Computed values

MgScCu (Cmcm)
functional: GGA-PBEsol
remark: without LO-TO splitting
highest phonon wavenumber at q = 0 (without LO–TO splitting): 344 cm^-1

rock-salt MgSe (Fm-3m)
functional: PBEsol+D3
energy relative to zinc blende: -120.2 meV atom⁻¹

WC-type ZrS, (10-10)-plane biaxial strain: +1%
functional: r²SCAN
frequency of the lowest Γ-point optical mode (negative values denote imaginary frequencies): 293.4 cm^-1

InTe (C2/m)
functional: MACE-MPA-0+D3(BJ) (machine-learned potential)
V/N: 34.5 Å³ per atom
observed: InTe (Fm-3m): volume 29.22 Å³/atom (diffraction)